AgCu2I3 in Imm2, no. 44 was studied in r2SCAN+rVV10, where its average volume per atom equals 29.1 Å³/atom. Within r2SCAN+rVV10, the (100) facet of defect chalcopyrite MgGa2Se4 is found to have an E_vac − E_VBM (semilocal DFT) of 6.97 eV and an electron affinity Eea calculated with a semilocal XC functional of 4.47 eV. Within PBE, the (010) facet of HfSiTe in Cmcm, no. 63 is found to have an E_vac − EF of 4.64 eV. Tl3SbS4 in I-43m was studied in r2SCAN+rVV10, where its average volume per atom equals 28.2 Å³/atom. In experiments on Tl3SbS4 (P1), the volume is 27.74 Å³/atom (diffraction). Within r2SCAN, the (101) facet of YNi2Si2 in I4/mmm, no. 139 (nonmagnetic calculation) is found to have a surface energy of 1.97 J/m². Within vdW-DF3-opt2, CsCl-type CsBr in Pm-3m is found to have a computed band gap Eg of 4.44 eV. Measurements on it find a band gap of 7.3 eV. Within r2SCAN, Ir4Ga4Sn in P4mm (no spin) is found to have a formation enthalpy of -0.35 eV atom⁻¹. Within r2SCAN, Hf2NiGa8 in P4/mmm, no. 123 is found to have a mass per unit volume of 9.07 g/cm3, an energy above the lowest-energy combination of other phases of 30 meV atom⁻¹, a cohesive energy (E_coh) of 4.01 eV atom⁻¹ and a Fermi-level density of states of 0.28 per eV per atom.